DFT results

* tetragonal ordered ZrGe₀.₅Si₀.₅O₄ in I4̄, +1.5% biaxial strain in the (110) plane: PET-OMat-S (machine-learned potential) average volume per atom 11 Å3/atom
* cubic hafnium orthosilicate (HfSiO₄) in F4̄3m: B3LYP computed lowest direct bandgap 6.578 eV
* monoclinic ordered Ge₀.₅Si₂.₅N₄ in Pm, -0.8% biaxial strain in the (001) plane: GGA-PBE unit-cell parameter a 7.660 Å, b lattice parameter 2.932 Å, c-axis length 7.759 Å, calculated density 3.558 g/cc, nearest-neighbor distance averaged over all atoms 1.745 Å, smallest first-neighbour distance of nitrogen 1.724 Å
* orthorhombic LiGe₃O₄ in Cmmm, at 20 GPa: GGA-PBE unit-cell parameter a 6.258 Å, b lattice parameter 8.516 Å, c-axis length 3.112 Å, calculated density 5.784 g/cc, nearest-neighbor distance averaged over all atoms 2.096 Å, mean first-shell distance ⟨R⟩ for the Ge site 2.207 Å
* trigonal ordered GaP₀.₅Sb₀.₅ in P3m1, on the lattice of Ga2AsSb: GGA-PBE nearest-neighbor distance averaged over all atoms 2.518 Å, average of the 4 shortest interatomic distances from the P site 2.520 Å
* tetragonal TaNb₂VO₁₀ in P4̄: GGA-PBE (remark: doubtful: it includes the strain energy of another functional's geometry) formation enthalpy -2.6 eV per atom
* trigonal Zn₃SSeTe in P3m1: Stillinger-Weber (force field) elastic modulus C44 28.25 GPa, isotropic Poisson ratio (VRH) 0.331, polycrystalline longitudinal sound velocity 5.276 km/s, polycrystalline transverse sound velocity 2.653 km/s, Debye temperature from elastic constants 307.9 K
* orthorhombic Zr₂NbSiO₈ in Cmmm: r²SCAN (remark: doubtful) density of states within about 0.4 eV of the Fermi energy 0.214 states/eV per atom
* tetragonal calcium ruthenium trioxide (CaRuO₃) in I4/mcm: revTPSS (remark: doubtful: it includes the strain energy of another functional's geometry) formation enthalpy -1.7 eV per atom
* orthorhombic ZnMnTe₂ in Pmmm: GGA-PBEsol calculated density 6.946 g/cc, nearest-neighbor distance averaged over all atoms 2.812 Å, unit-cell parameter a 3.967 Å, b lattice parameter 3.987 Å, c-axis length 5.676 Å, average of the 6 shortest interatomic distances from the Zn site 2.821 Å
* trigonal TiMoSSe₃ in P3m1, on the lattice of WMoSSe3: PBE+D3(BJ) nearest-neighbor distance averaged over all atoms 2.484 Å, average of the 6 shortest interatomic distances from the Ti site 2.517 Å
* monoclinic PbWO₅ in Pm: GGA-PBEsol formation enthalpy -1.6 eV per atom
* HgZn3S4 in Pm, at 1.5 GPa: GGA-PBEsol lowest zone-center optical phonon frequency (negative if imaginary) 25.56 1/cm
* monoclinic HfWO₄ in Pc: GGA-PBE average volume per atom 11 Å3/atom
* rhombohedral BaMn₂HfO₆ in R3: GGA-PBEsol m_e* 2.65 m_e
* rhombohedral PbSnSeTe in R3m: WC average volume per atom 30 Å3/atom
* TaWSi2 in R-3m: r²SCAN formation enthalpy 0.3 eV per atom
* monoclinic LuScTaNbO₈ in P2: LAK computed energy gap 4.3 eV
* tetragonal ordered Sr₀.₅Ca₀.₅CuO₂ in I4/mmm, +0.5% biaxial strain in the (001) plane: PW91 density of states within about 0.2 eV of the Fermi energy 0.194 states/eV per atom, total energy per atom referenced to zero strain 0.647 meV per atom, mean in-plane stress σ_∥ (positive = tensile) 1.836 GPa
* MgAu2SnSe4 in C2/m: GGA-PBE density of states within about 0.2 eV of the Fermi energy 0.360 states/eV per atom
* monoclinic LuZr in Cm, -2.4% uniaxial strain along [010]: GGA-PBEsol average volume per atom 24 Å3/atom
* GeSnO2 in P4mm: rev-vdW-DF2 calculated density 5.791 g/cc, nearest-neighbor distance averaged over all atoms 2.136 Å, unit-cell parameter a 3.724 Å, c-axis length 4.618 Å, average of the 4 shortest interatomic distances from the Ge site 2.106 Å
* GeBi₂S₂Te₂, 2D form: GGA-PBEsol computed energy gap 0.8 eV
* B1 potassium fluoride, +1% uniaxial strain along [111]: LDA average volume per atom 17 Å3/atom [measured: unstrained KF (Fm-3m): volume = 19.11 Å³/atom (diffraction)]
* trigonal WNbS₃Te in P3m1: PBE+D3(BJ) average volume per atom 19 Å3/atom
* fluorite cadmium(II) fluoride: AM05 computed lowest direct bandgap 3.408 eV [measured: smallest direct gap = 8.7 eV]
* tetragonal ordered BaZr₀.₅Ti₀.₅O₃ in P4/mmm, at 6 GPa: PW91 (remark: doubtful) hole conductivity effective mass (directional harmonic mean) 1.189 m_e
* orthorhombic Ba₂Sn₃ in Immm, -0.8% biaxial strain in the (010) plane: PET-OMat-S (machine-learned potential) total energy per atom referenced to zero strain 0.978 meV per atom, mean in-plane stress σ_∥ (positive = tensile) -0.534 GPa
* trigonal ordered ZrS₁.₅Se₀.₅ in P3m1: PBE+D3(BJ) (remark: doubtful) density of states within about 0.2 eV of the Fermi energy 0.183 states/eV per atom
* rhombohedral BFO (BiFeO₃) in R3m: GGA-PBEsol average volume per atom 12 Å3/atom [measured: BiFeO3 (R3c): volume = 12.47 Å³/atom (295 K, diffraction)]
* tetragonal KLaTi₂O₆ in P4/mmm, +3% biaxial strain in the (100) plane, other dimensions held: LDA total energy per atom referenced to zero strain 28.60 meV per atom, mean in-plane stress σ_∥ (positive = tensile) 12.69 GPa
* trigonal MgCd₂S₃ in P3m1: SevenNet-l3i5 (machine-learned potential) formation enthalpy -0.9 eV per atom